Computed values

With r²SCAN+rVV10, we obtain for copper hydride (space group #216) (no spin) a formation energy of 0.11 eV/atom. As measured, CuH (P63mc) has a formation enthalpy of 5.1 kcal/mol (298 K).
Calculations on the thallium gold iodide TlAuI<sub>2</sub> (space group #140) with r²SCAN+rVV10 yield a volume of 36.3 Å³/atom.
With r²SCAN, we obtain for the barium palladium antimonide BaPd<sub>2</sub>Sb<sub>2</sub> (space group #139) a volume of 25.0 Å³/atom.
Calculations on the cesium cadmium zinc antimonide CsCd<sub>2</sub>Zn<sub>2</sub>Sb<sub>3</sub> (space group #194) with r²SCAN+rVV10 yield a shear modulus of 16 GPa and a Young's modulus of 42 GPa.
Calculations on sodium ferrite (space group #119) with r²SCAN+U yield a volume of 16.1 Å³/atom. Experiment gives NaFeO2 (Pna21) a volume of 13.60 Å³/atom (diffraction).
Calculations on the cesium beryllium manganese telluride Cs<sub>2</sub>BeMn<sub>2</sub>Te<sub>4</sub> (space group #72) with r²SCAN+rVV10 yield a largest atomic moment of 4.25 μB, a magnetisation of 0.00 T and a lead of parallel spins over the best other order of -179 meV per magnetic atom.
Calculations on RbAu2PS4 (space group I222) with r²SCAN+rVV10 yield a density of 5.27 g/cm³, an energy above competing phases of 43 meV/atom and a cohesive energy of 3.55 eV/atom.
Calculations on the thallium actinium telluride TlAcTe<sub>2</sub> (space group #225) with optB88-vdW yield a volume of 33.6 Å³/atom.
With r²SCAN, we obtain for NaRhAs (space group P21/c) a density of 5.97 g/cm³, an energy above competing phases of 14 meV/atom, a cohesive energy of 3.71 eV/atom and a states at Fermi level of 0.04 per eV per atom.
With PBE, we obtain for ThCr2Si2-type Co<sub>2</sub>SrSi<sub>2</sub> a formation energy of -0.53 eV/atom.
Calculations on Mo<sub>3</sub>Li<sub>2</sub>N<sub>2</sub>S<sub>4</sub> (space group #8) with r²SCAN+rVV10 yield a magnetic moment of 0.00 μB/atom.
With r²SCAN, we obtain for FeF3 (space group Cmcm) a theoretical least direct gap of 2.60 eV.
Calculations on the rubidium chromium oxide RbCr<sub>2</sub>O<sub>4</sub> (space group #11) with PBE yield a largest atomic moment of 2.07 μB, a magnetisation of 0.58 T, a size of the spin polarisation at Fermi level of 100 % and a lead of parallel spins over the best other order of 0.0 meV per magnetic atom.
With r²SCAN+rVV10, we obtain for RbAsCl<sub>6</sub> (space group #166) a volume of 26.5 Å³/atom.
With r²SCAN+U, we obtain for the lithium iron chromium fluoride LiFeCrF<sub>6</sub> (space group #65) a formation energy of -2.91 eV/atom.
With PBE, we obtain for rocksalt rhodium monohydride a density of 10.45 g/cm³, an energy above competing phases of 57 meV/atom, a cohesive energy of 3.94 eV/atom and a states at Fermi level of 0.97 per eV per atom.
With HSE06, we obtain for SrLu2O2F4 (space group P-3m1) a theoretical least direct gap of 6.87 eV, a density of 7.39 g/cm³ and an energy above competing phases of 57 meV/atom.
With r²SCAN+rVV10, we obtain for lithium indium chloride (space group #1) a density of 2.92 g/cm³, an energy above competing phases of 24 meV/atom and a cohesive energy of 3.37 eV/atom.
With r²SCAN, we obtain for L10 IrMn (space group #123) a volume of 13.6 Å³/atom. In the lab, it shows a volume of 13.53 Å³/atom (diffraction).
Calculations on the cadmium manganese oxide CdMn<sub>3</sub>O<sub>6</sub> (space group #148) with r²SCAN+U yield a magnetic moment of 1.10 μB/atom.
Calculations on the manganese tantalum nitride Mn<sub>2</sub>TaN<sub>3</sub> (space group #9) with r²SCAN yield a largest atomic moment of 3.72 μB, a magnetisation of 0.00 T and a lead of parallel spins over the best other order of -268.4 meV per magnetic atom.
With PBEsol, we obtain for AlPO4 (space group C2) a formation energy of -2.67 eV/atom. In experiments on AlPO4 (P3221), the formation enthalpy is -1734 kJ/mol, or -2.995 eV/atom (298.15 K, HF solution calorimetry of Juza et al.).
With r²SCAN, we obtain for the strontium lead fluoride Sr<sub>2</sub>PbF<sub>6</sub> (space group #164) a magnetic moment of 0.00 μB/atom.
Calculations on Mn3Cr3Se8 (space group R-3m) with r²SCAN+rVV10 yield a largest atomic moment of 4.20 μB, a magnetisation of 0.89 T, a size of the spin polarisation at Fermi level of 100 % and a lead of parallel spins over the best other order of 7 meV per magnetic atom.